Simulation summary

Within r²SCAN, SnU (R-3m, no. 166) (+0.8% uniaxial strain along [0001]) (remark: doubtful; without LO-TO splitting) is found to have a highest-frequency Γ mode without LO–TO splitting of 143 1/cm.
Within PBEsol, AgZrGe2 (P4/nmm, no. 129) (remark: without LO-TO splitting) is found to have a highest-frequency Γ mode without LO–TO splitting of 227 1/cm.
Y2Pd3ZnSi4 (P-4m2) was studied in PET-OMAD-S (machine-learned potential) (remark: without LO-TO splitting), where its highest-frequency Γ mode without LO–TO splitting equals 376 1/cm.
PdAg2Ba (Cmcm, no. 63) was studied in PET-OMat-S (machine-learned potential) (remark: without LO-TO splitting), where its highest-frequency Γ mode without LO–TO splitting equals 148 1/cm.
Within MACE-MPA-0+D3(BJ) (machine-learned potential), ZnCd2Mg3S6 (P3m1, no. 156) (remark: without LO-TO splitting) is found to have a highest-frequency Γ mode without LO–TO splitting of 384 1/cm.
BiY4Sb3 (Cmmm, no. 65) was studied in MACE-MPA-0 (machine-learned potential) (remark: without LO-TO splitting), where its highest-frequency Γ mode without LO–TO splitting equals 166 1/cm.
Within r2SCAN+D3(BJ), CO2 (P42/mnm, no. 136) (remark: without LO-TO splitting) is found to have a highest-frequency Γ mode without LO–TO splitting of 2371 1/cm. When CO2 (alpha-CO2 (cubic), Pa-3) is measured, the highest zone-centre phonon is 2344 cm⁻¹ (film, 65 K, infrared transmission spectroscopy).
GaRhLi2 (F-43m, no. 216) (+2.4% biaxial strain in the (001) plane) was studied in MACE-MPA-0 (machine-learned potential) (remark: without LO-TO splitting), where its highest-frequency Γ mode without LO–TO splitting equals 410 1/cm.
Within PBEsol, ZnPb2O3 (P-3m1, no. 164) (remark: without LO-TO splitting) is found to have a highest-frequency Γ mode without LO–TO splitting of 404 1/cm.
CoGa2Al6 (P-62m) was studied in MACE-MPA-0 (machine-learned potential) (remark: without LO-TO splitting), where its highest-frequency Γ mode without LO–TO splitting equals 298 1/cm.
Within LDA, AgNaCs2F6 (Fm-3m, no. 225) (remark: without LO-TO splitting) is found to have a highest-frequency Γ mode without LO–TO splitting of 454 1/cm.
Sb2TeO6 (Aea2) was studied in MACE-MPA-0+D3(BJ) (machine-learned potential) (remark: without LO-TO splitting), where its highest-frequency Γ mode without LO–TO splitting equals 714 1/cm.
Within PET-OMAD-S (machine-learned potential), Sc2SbS (Pmmn) (remark: without LO-TO splitting) is found to have a highest-frequency Γ mode without LO–TO splitting of 290 1/cm.
Within SevenNet-l3i5+D3(BJ) (machine-learned potential), TiCu2K2Se4 (C222, no. 21) (remark: without LO-TO splitting) is found to have a highest-frequency Γ mode without LO–TO splitting of 316 1/cm.
Within HSE06, AlRu4Nb (F-43m, no. 216) (remark: without LO-TO splitting) is found to have a highest-frequency Γ mode without LO–TO splitting of 347 1/cm.
Within Stillinger-Weber (force field), Hg3Cd5S7Se (P3m1) (remark: without LO-TO splitting) is found to have a highest-frequency Γ mode without LO–TO splitting of 373 1/cm.
Within r²SCAN, Cs2PoI6 (Fm-3m) (+4.5% biaxial strain in the (110) plane, other dimensions held) (remark: without LO-TO splitting) is found to have a highest-frequency Γ mode without LO–TO splitting of 135 1/cm.
Within SevenNet-l3i5 (machine-learned potential), Pb3SnSTe3 (P3m1, no. 156) (remark: without LO-TO splitting) is found to have a highest-frequency Γ mode without LO–TO splitting of 213 1/cm.
Within r²SCAN, ReFe2Si3 (Cmmm) (remark: doubtful; without LO-TO splitting) is found to have a highest-frequency Γ mode without LO–TO splitting of 435 1/cm.
Within GFN1-xTB (tight binding), InN (+2.25% biaxial strain in the (0001) plane, other dimensions held) (remark: without LO-TO splitting) is found to have a highest-frequency Γ mode without LO–TO splitting of 411 1/cm. In the lab, InN (F-43m) shows a highest zone-centre phonon of 457 cm⁻¹ (film, Raman scattering).
CuIr2Zr2 (C2/c, no. 15) was studied in PET-OMat-S (machine-learned potential) (remark: without LO-TO splitting), where its highest-frequency Γ mode without LO–TO splitting equals 238 1/cm.
SrCu2GeSe4 (I-42m) was studied in SevenNet-l3i5 (machine-learned potential) (remark: without LO-TO splitting), where its highest-frequency Γ mode without LO–TO splitting equals 254 1/cm.
Within MACE-MPA-0 (machine-learned potential), W5Ta2Cu (Pm, no. 6) (remark: without LO-TO splitting) is found to have a highest-frequency Γ mode without LO–TO splitting of 180 1/cm.
Within MACE-MPA-0 (machine-learned potential), Sn3NiRh2La3 (P-62m, no. 189) (remark: without LO-TO splitting) is found to have a highest-frequency Γ mode without LO–TO splitting of 174 1/cm.